DFT results

rhombohedral NaPrMn2O6 (R32) was studied in DFT-HSE06, where its energy of formation equals -2.1 eV per atom. orthorhombic CsKCuSb (Cmcm) was studied in r²SCAN+rVV10, where its energy of formation equals -0.4 eV per atom. monoclinic BaTm2O4 (P2_1/m) was studied in DFT-PBE, where its energy of formation equals -3.3 eV per atom. Within DFT-r2SCAN, tetragonal In2TiBr6 (P4/mnc) is found to have an energy of formation of -1.1 eV per atom. The (102) surface plane of tetragonal Zr3Cd (P4/mmm) was studied in DFT-r2SCAN, where its work function equals 4.2 eV. NiBe (Pm-3m) (compare: elements) was studied in RPBE, where its volume in RPBE equals 9.13 Å³ per atom and its formation energy in RPBE equals -0.450 eV per atom. tetragonal CoBe2Zn2 (I4/mmm) was studied in DFT-r2SCAN, where its volume equals 11 Å³ per atom. LuMoBO6 (P21) was studied in DFT-HSE06, where its calculated least direct gap equals 4.44 eV. tetragonal NaSbBr6 (P4_2/m) was studied in r²SCAN+rVV10, where its energy of formation equals -0.8 eV per atom. LiGeBO4 (I-4) was studied in DFT-HSE06, where its net moment equals 0.0 μB per atom. monoclinic Eu2HF3 (P2_1/m) was studied in DFT-r2SCAN, where its energy of formation equals -3.2 eV per atom. When NiPtF6 (R-3) is measured, the volume is 12.00 Å³/atom (diffraction). Within DFT-PBE, trigonal NiPtF6 (P-31c) is found to have a volume of 12 Å³ per atom.